According to DFT-PBE, K$_2$AgVSe$_4$ (potassium silver vanadium selenide) [#70] has a cell volume per atom of 30.2 Å³/atom. Experiment gives it a volume of 28.67 Å³/atom (diffraction). According to DFT-r2SCAN, SrMnRuAs$_2$ (strontium manganese ruthenium arsenide) [#129] has a crystal density of 6.22 g/cc, an E$_{coh}$ of 4.25 eV atom⁻¹ and a total DOS at the Fermi energy of 0.292 per eV per atom. According to r2SCAN+U, VO(PO$_4$) [#129] has a crystal density of 3.26 g/cc and a ΔE vs. competing phases of 18 meV per atom. According to r2SCAN+rVV10, Mn$_2$SCl$_2$ [#164] has a theoretical band-gap energy of 2.44 eV. At the DFT-r2SCAN level, ScGaF$_6$ (scandium gallium fluoride) [#148] shows a magnetization M of 0.00 Bohr magnetons per atom. According to optB86b-vdW, Rh$_4$SbTe$_7$ [#156] has a crystal density of 8.23 g/cc, a ΔE vs. competing phases of 72 meV per atom and a total DOS at the Fermi energy of 0.52 per eV per atom. At the DFT-r2SCAN level, YNiAl$_2$Si (yttrium nickel aluminum silicide) [#65] shows a theoretical band-gap energy of 0.00 eV. According to DFT-PBE, GdLuN$_2$ (gadolinium lutetium nitride) [#166] has a shear modulus of 120.5 GPa and an elastic modulus of 288 GPa. At the r2SCAN+U level, Mo$_2$O$_5$ (molybdenum oxide) [#15] shows a spin polarisation of the current along its most favourable direction of 0.0 %, a largest altermagnetic band splitting of 0.00 eV, a mean altermagnetic band splitting of 0.000 eV and a stabilization energy of the best altermagnetic state over the best non-altermagnetic state of -99.2 meV per magnetic atom. According to DFT-PBE, Cs$_2$Au$_3$O$_2$Cl [#166] has a cell volume per atom of 32.7 Å³/atom. At the DFT-PBE level, GdPd$_2$Pb intermetallic [#225] shows a cell volume per atom of 20.9 Å³/atom. According to DFT-r2SCAN, NpO3 [Pnma] has a magnetization M of 0.00 Bohr magnetons per atom. At the r2SCAN+rVV10 level, AgGaCl$_5$ (silver gallium chloride) [#12] shows a magnetization M of 0.00 Bohr magnetons per atom. According to the free ion's multiplets, ThUSb2As2 [I4/mmm] has an effective paramagnetic moment μ$_{eff}$ of the isolated f-electron ion at 300 K of 3.7 μB. At the HSE06 with spin-orbit coupling level, CsKPtP$_2$ (cesium potassium platinum phosphide) [#63] shows a theoretical band-gap energy of 1.73 eV. According to r2SCAN+U, BeCl$_2$ (beryllium chloride) [#122] has a theoretical band-gap energy of 7.10 eV. At the DFT-HSE06 level, orthorhombic YbAlO$_3$ shows a theoretical band-gap energy of 4.61 eV. Experiment gives YbAlO3 (Pnma) an optical gap of 5.0 eV (295 K, optical absorption edge). At the r2SCAN+rVV10 level, Ba$_3$P$_2$Se$_8$ [#164] shows a magnetization M of 0.00 Bohr magnetons per atom. According to r2SCAN+U, Li$_3$V$_2$O$_5$ (lithium vanadium oxide) [#15] has a crystal density of 3.98 g/cc. According to r2SCAN+rVV10, Li2MnN2H2 [Ibam] has a magnetization M of 0.00 Bohr magnetons per atom. According to DFT-r2SCAN, Zr$_3$Cu$_4$Cd intermetallic [#123] has a crystal density of 7.90 g/cc, an E$_{coh}$ of 4.31 eV atom⁻¹ and a total DOS at the Fermi energy of 0.625 per eV per atom. At the diffusion Monte Carlo on cohesion (with LDA's fixed nodes) level, LaAsO$_3$ [#11] shows an E$_{coh}$ (DMC) of 5.89 eV atom⁻¹. According to r2SCAN+U+rVV10, CrWCl$_6$ (chromium tungsten chloride) [#189] has a cell volume per atom of 24.4 Å³/atom. At the r2SCAN+rVV10 with independent particles and HSE06's gap level, HfZrBr$_4$ (hafnium zirconium bromide) [#187] (gap: HSE06, wavelength: 589, thickness: 500) shows an ε$_∞$ (IPA) of 8.81.